Simulation summary

At the DFT (PBE) level, orthorhombic ordered Ta0.5Nb0.5P (space group Imm2) (+0.5% uniaxial strain parallel to [010]) shows a volume of 16.0 Å³ per atom.

At the PBE+D3(BJ) level, NaBiS2 (space group R-3m) shows a volume of 23.2 Å³ per atom.

At the PET-OMat-S (machine-learned potential) level, monoclinic Pb6 S1 Se3 Te2 (space group Pm) (-1.5% uniaxial strain parallel to [001]) shows a volume of 31.1 Å³ per atom.

At the PBE+D3(BJ) level, rhombohedral Ca2 P1 (space group R-3m) shows a volume of 32.7 Å³ per atom.

According to PET-OMat-S (machine-learned potential), trigonal ordered W0.5Mo0.5N (space group P3m1) ((0001) plane strained biaxially by -1.6%) has a volume of 10.0 Å³ per atom.

At the DFT-LDA level, rhombohedral In1 Sb1 Se1 Te2 (space group R3m) shows a volume of 28.6 Å³ per atom.

According to DFT (PBEsol), gamma-TiCu (space group P4/nmm) (at p = 15 GPa) has a volume of 12.7 Å³ per atom. Measurements on TiCu (P4/nmm) at ambient pressure find a volume of 14.22 Å³/atom (diffraction).

At the DFT (r2SCAN) level, Li3Sb (space group Fm-3m) shows a volume of 17.7 Å³ per atom. Experimentally, it has a volume of 17.64 Å³/atom (diffraction).

At the DFT (PBEsol) level, WMo2Si6 (space group C222) (+1.5% biaxial strain in the (010) plane) shows a volume of 13.6 Å³ per atom.

At the PBEsol+SOC level, BiNbO4 (space group Cmmm) (at 16 GPa) shows a volume of 12.9 Å³ per atom. In the lab, BiNbO4 (P-1) at ambient pressure shows a volume of 13.55 Å³/atom (diffraction).

According to rev-vdW-DF2, monoclinic ordered WS0.75Te1.25 (space group Pm) (+1% uniaxial strain parallel to [010]) has a volume of 24.0 Å³ per atom.

At the DFT-LDA level, cobalt blue (CoAl2O4) (-3.6% uniaxial strain parallel to [110]) shows a volume of 9.0 Å³ per atom.

At the PW91 level, rhombohedral Ni1 Ru1 (space group R-3m) ((0001) plane strained biaxially by -0.8%) shows a volume of 12.4 Å³ per atom.

At the revPBE+D3(BJ) level, orthorhombic O1 Sn1 (space group Pmn2_1) (+1% uniaxial strain parallel to [001]) (remark: doubtful: it relaxed to a cell whose proportions differ from the given one's by over 8%) shows a volume of 17.7 Å³ per atom. In the lab, unstrained O1 Sn1 (P4/nmm) shows a volume of 17.48 Å³/atom (diffraction).

At the DFT (PBEsol) level, orthorhombic Hf3 Nb1 O8 (space group C222) (+0.8% uniaxial strain parallel to [100]) shows a volume of 13.6 Å³ per atom.

At the DFT (PBE) level, anti-NiAs-type NbN shows a volume of 10.7 Å³ per atom. Experimentally, it has a volume of 10.55 Å³/atom (diffraction).

According to PBE+D3(BJ), monoclinic ordered InSe0.5S0.5 (space group Pm) (-1% uniaxial strain parallel to [100]) has a volume of 27.6 Å³ per atom.

At the DFT (PBE) level, monoclinic Al1 Nb1 O8 Ta1 Y1 (space group P2) (+2% uniaxial strain parallel to [010]) shows a volume of 11.9 Å³ per atom.

At the SevenNet-0 (machine-learned potential) level, trigonal Al1 Co1 Ni1 (space group P3m1) shows a volume of 11.8 Å³ per atom.

According to PET-OMat-S (machine-learned potential), cubic ordered Zn0.25Cd0.75O (space group Pm-3m) has a volume of 13.0 Å³ per atom.

At the PBE+SOC level, cubic Bi1 K1 O6 Ti2 (space group Fm-3m) (at p = 6 GPa) shows a volume of 11.7 Å³ per atom.

According to PET-OMat-S (machine-learned potential), monoclinic Co1 Cr1 Ge2 (space group P2_1) has a volume of 13.2 Å³ per atom.

At the DFT (PBEsol) level, rock-salt GeC (space group Fm-3m) shows a volume of 10.2 Å³ per atom.

According to DFT (PBE), tetragonal Co1 Ni2 Si2 (space group I4/mmm) (at p = 3 GPa) has a volume of 12.1 Å³ per atom.